Computed values

GFN1-xTB (tight binding) run on Si3N4 (space group P63/m), at 15 GPa, started as P63 finished: volume = 10.6 Å³ per atom [measured: Si3N4 (P63/m) at ambient pressure: volume 10.39 Å³/atom (200 K, diffraction)]
MACE-MPA-0 (machine-learned potential) run on cubic TiS2 (space group Fd-3m), +1.5% biaxial strain in the (001) plane finished: volume = 20.3 Å³ per atom [measured: unstrained TiS2 (C2/m): volume 39.12 Å³/atom (diffraction)]
MS2 run on 1T-TiSe2, under 3 GPa finished: calculated band gap = 0.00 eV [measured: TiSe2 (P-3m1) at ambient pressure: band gap 0.07 eV]
DFT (PBEsol) run on AlBN2 (space group P-4m2), under biaxial strain of +2% in the (100) plane, other dimensions fixed (remark: doubtful) finished: hole mass (harmonic mean over directions) = 0.700 m_e
AM05 run on rutile VO2 (space group P42/mnm) finished: net moment = 0.32 μB per atom
DFT (PBEsol) run on intermetallic Ti2CoAl3 (space group P4mm), under 7.5 GPa finished: lattice constant a = 2.846 Å, lattice constant c = 10.13 Å, density = 4.771 g/cm³, mean distance to the nearest neighbour = 2.556 Å, shortest distance from Ti to its first shell of neighbours = 2.693 Å, longest distance from Ti to its first shell of neighbours = 2.846 Å
r2SCAN+D4 run on BaAlBO3F2 (space group P-62c) (remark: doubtful: the differences between the cells may be largely numerical noise or rounding) finished: mean electron mass = 0.46 electron masses
DFT (PBE) run on ZrHfN2 (space group P4/mmm) finished: density of states within about 0.2 eV of the Fermi level = 0.301 states/eV per atom, mean Fermi velocity = 10.40 10⁵ m/s
HSE06@PBE run on WO3 (space group P4/nmm), +0.75% uniaxial strain along [001] finished: calculated smallest direct gap = 2.212 eV [measured: unstrained WO3 (P21/c): smallest direct gap 3.5 eV (direct optical gap, photoelectrochemical)]
DFT (LDA) run on H2InFeO4 (space group Pm) finished: calculated band gap = 0.86 eV
DFT (r2SCAN) run on barium titanium oxide BaTi2O5 (space group C2/m), (001) in-plane biaxial strain of +1.5% finished: calculated band gap = 2.15 eV [measured: unstrained BaTi2O5 (C2): band gap 3.4 eV (single crystal, optical absorption edge)]
DFT (PBEsol) run on intermetallic VCo2Al (space group Fm-3m) finished: density of states within about 0.2 eV of the Fermi level = 0.536 states/eV per atom, mean Fermi velocity = 2.362 10⁵ m/s, spin polarisation near the Fermi level = 81.94 %, largest spin moment on one atom = 0.891 μB [measured: ordered moment 0.92 μB (for Co)]